Computed values

* C22H8NiO6S12 (P21/c, no. 14): LDA (remark: doubtful) average electron effective mass 1.78 m₀
* cubic SrTiO3 (Pm-3m), +1.5% shear strain between [001] and [110]: r2SCAN average electron effective mass 0.60 m₀ [experiment: SrTiO3 (Pm-3m): electron mass 1.5 mₑ (a cyclotron mass, at a low temperature, by quantum oscillations, on electron-doped single crystals)]
* C10H6Cl2N2S2 (P-1, no. 2): HSE06+D3(BJ) average electron effective mass 0.90 m₀
* Pb5CdSeTe5 (P3m1), -0.8% biaxial strain in the (0001) plane: GLLB-SC average electron effective mass 0.22 m₀
* C8H6S2 (P21/c): PBEsol+D3(BJ) average electron effective mass 2.93 m₀
* AlAsO4 (C2221): r2SCAN average electron effective mass 0.53 m₀
* Bi4CsTe6 (C2/m, no. 12), ε_biax = +2% in the (100) plane, all other strains zero: HSEsol average electron effective mass 0.35 m₀
* CuLa3GeS7 (P63, no. 173): PBEsol (remark: doubtful) average electron effective mass 0.80 m₀